crystal; symmetry; case; experiment; method; remark; strong-absorption onset (α = 10 μm⁻¹) [eV]; R at 589 nm [%]; refractive index n (λ = 589 nm); extinction coefficient at 589 nm; refractive index n (λ = 193 nm); extinction coefficient at 193 nm
YInCl6; C2; -; -; HSE06+D3(BJ); -; 5.400; 8.139; 1.798; 0.000; 2.047; 0.237
As2 O6 Se1; Ccce, #68; -; -; DFT-r2SCAN; doubtful: it relaxed to a cell whose proportions differ from the given one's by over 8%; 2.483; 24.52; 2.949; 0.181; 1.800; 1.126
alpha-selenium dioxide; -; external pressure of 3 GPa; SeO2 (P42/mbc) at ambient pressure: refractive index 1.76 (at 589 nm); r²SCAN+D3(BJ); -; 4.322; 14.27; 2.214; 0.000; 2.093; 1.388
Hf1 O10 V2 W1; P4, #75; external pressure of 10 GPa; -; r²SCANh; -; 4.180; 18.00; 2.474; 0.000; 2.109; 1.357
As2 Ba3 S8; P-3m1, #164; (0001) biaxial strain, ε = +0.75%; -; DFT-PBEsol; -; 2.857; 23.20; 2.842; 0.198; 2.042; 2.161
O1 Si1 Y1; R-3m, #166; -; -; DFT (LDA); -; 1.674; 37.81; 3.890; 1.053; 1.514; 1.859
Mg2 Pb1 Se4 Zn1; Pm, #6; -; -; DFT-HSE06; -; 2.939; 21.04; 2.695; 0.000; 2.046; 1.752
α-CO; P213; -3.6% uniaxial strain along [001]; CO (P213): refractive index 1.3 (film, at 632.8 nm, 20 K, laser interferometry); HSE06+D3; -; 7.995; 2.139; 1.343; 0.000; 1.458; 0.000
As1 O6 Sb1 Sr1; P312, #149; strained +4.5% in shear between [1-100] and [0001]; -; SCAN; -; 4.805; 9.270; 1.875; 0.000; 1.839; 0.485
Ca2 Cd1 I2 O2; C2/m, #12; -; -; DFT-r2SCAN; -; 4.253; 13.85; 2.185; 0.000; 2.554; 1.764
Br2 H2 Hf2 Se1 Te1; Pm, #6; -; -; DD-RSH-CAM; -; 2.889; 24.64; 2.971; 0.000; 2.266; 2.036
tetragonal BiOBr; P4/nmm; -; BiOBr (layered BiOBr, P4/nmm): refractive index 2.2 (nanostructure, at 1550 nm, in the basal plane, spectral ellipsometry); r²SCAN+D3(BJ); -; 3.731; 20.56; 2.659; 0.000; 2.061; 2.310
Ba1 Cl6 Ni1; R-3m, #166; external pressure of 2 GPa; -; M06-SX; -; 2.037; 34.46; 3.679; 0.748; 1.274; 0.325
Pb3SeTe2; I4/mmm; -; -; evGW@r²SCAN; -; 1.555; 60.11; 6.561; 2.935; 1.249; 1.186
O5 Sc2 Sr2; P4/mmm, #123; -; -; DD-RSH-CAM; -; 6.969; 8.987; 1.856; 0.000; 2.273; 0.079
Mn1 O8 Sc2 Te1; Cmmm, #65; antiferromagnetic order between adjacent (001) planes; -; TPSSh; -; 3.308; 16.33; 2.357; 0.001; 2.065; 0.855